DFT results

r2SCAN gives AgCuCdSnSe$_{4}$ (I$\bar{4}$, tetragonal) a ΔH$_{f}$ of -0.42 eV atom⁻¹. r²SCAN+U gives Ni8Sn7Ge(BO3)16 (R-3) (remark: the magnetic order is undecided) a maximum local moment m$_{max}$ of 1.74 Bohr magnetons, a saturation magnetisation μ_0M_s of 0.00 T and a FM stabilisation energy against the most favourable competing order of 0.0 meV per magnetic atom. r2SCAN gives Ca3N2 (P-3m1) a ΔH$_{f}$ of -0.87 eV atom⁻¹. Experiment gives Ca3N2 (Ia-3) a formation enthalpy of -431 kJ/mol, or -0.893 eV/atom (298 K). r2SCAN gives K$_{2}$ZnGeO$_{4}$ (Pca2$_{1}$, orthorhombic) an average electron effective mass of 0.41 mₑ. DD-RSH-CAM with spin-orbit coupling gives Ba4AgAuO6 (Cmcm) a calculated band gap E$_{g}$ of 3.97 eV. r²SCAN+rVV10 predicts that chalcopyrite CuInS$_{2}$ has a density of 4.81 g/cm3, a decomposition energy ΔE$_{d}$ (compound minus competing phases) of -33 meV atom⁻¹ and an atomisation energy per atom of 3.87 eV atom⁻¹. Measurements on it find a density of 4.75 g/cm³ (chalcopyrite). HSE06 predicts that In$_{10}$Si$_{2}$O$_{19}$ (Cmc2$_{1}$, orthorhombic) has a calculated E$_{g}$ (direct) of 2.52 eV, a calculated SOC-corrected band gap of 2.52 eV, a density of 5.34 g/cm3 and a decomposition energy ΔE$_{d}$ (compound minus competing phases) of 155 meV atom⁻¹. r2SCAN gives Nd (P-3m1) (no spin) a mean atomic volume of 36.1 Å³ per atom. In the lab, Nd (P63/mmc) shows a volume of 34.18 Å³/atom (diffraction).